Simulation summary

1. MnCrS2Cl (Pnma): r2SCAN+rVV10 net moment 0.00 μB per atom
2. Ca3NbN3 (Cmcm): DFT-r2SCAN density 3.55 g/cm³, energy above competing phases 5 meV/atom, cohesive energy 5.07 eV/atom
3. Ir2Sn3Bi3 (R-3): DFT-r2SCAN density 10.33 g/cm³, energy above competing phases 148 meV/atom, cohesive energy 3.90 eV/atom, states at Fermi level 0.61 per eV per atom
4. CoGeO3 (P-31c): r2SCAN+U volume 10.0 Å³ per atom [experiment: CoGeO3 (C2/c): volume 11.11 Å³/atom (diffraction)]
5. CeScCo4 (F-43m): DFT-PBE volume 14.2 Å³ per atom
6. MgMnFe4O8 (C2/m): r2SCAN+U volume 10.7 Å³ per atom
7. Na5VO4F2 (P21): DFT-r2SCAN density 2.83 g/cm³, energy above competing phases 36 meV/atom, cohesive energy 4.44 eV/atom
8. K3FeTe2O9 (R-3m): DFT-r2SCAN volume 13.3 Å³ per atom
9. GdPd2Cd (Fm-3m): DFT-r2SCAN energy of formation -0.70 eV per atom
10. CaBePN3 (Cc): DFT-r2SCAN density 3.35 g/cm³, energy above competing phases 35 meV/atom, cohesive energy 5.15 eV/atom
11. RbNb2O4 (Cmm2): DFT-r2SCAN density 5.22 g/cm³, energy above competing phases 15 meV/atom, cohesive energy 6.14 eV/atom, states at Fermi level 0.34 per eV per atom
12. Ni2FeO3F (C2/m): r2SCAN+U+rVV10 net moment 0.71 μB per atom
13. Ni2CoAlS4 (Cm): DFT-r2SCAN volume 17.8 Å³ per atom
14. MnCoIr2Si2 (P2_1/m): DFT-r2SCAN bulk modulus 161 GPa
15. NiMoO4 (Cmcm): r2SCAN+U largest atomic moment 1.70 μB, magnetisation 0.00 T, lead of parallel spins over the best other order -3 meV per magnetic atom [experiment: NiMoO4 (C2/m): ordered moment 1.62 μB (for Ni, 1.5 K, neutron powder diffraction)]
16. Th2Os2In (P4/mbm): DFT-r2SCAN energy of formation -0.28 eV per atom
17. Rb2NaRhF6 (Fm-3m): DFT-PBE shear modulus 21.3 GPa, Young's modulus 54 GPa
18. Li2Ga2Se3S (Pc): DFT-PBE calculated band gap 2.30 eV
19. Gd7Pd3 (P6_3mc): DFT-PBE net moment 5.30 μB per atom
20. Ti4CrGa3 (I4/mcm): DFT-r2SCAN volume 15.8 Å³ per atom
21. UCo2BeSi (P4/nmm): DFT-r2SCAN density 9.62 g/cm³, energy above competing phases 72 meV/atom, cohesive energy 5.02 eV/atom, states at Fermi level 0.71 per eV per atom
22. ScAuSn (P6_3mc): DFT-r2SCAN density 9.30 g/cm³, energy above competing phases 95 meV/atom, cohesive energy 4.33 eV/atom, states at Fermi level 0.15 per eV per atom
23. NaZnP (P-6m2): DFT-HSE06 net moment 0.00 μB per atom
24. RbK5S3 (Imm2): HISS calculated band gap by HISS 3.69 eV, calculated excess of the least direct gap over the band gap by HISS 0.05 eV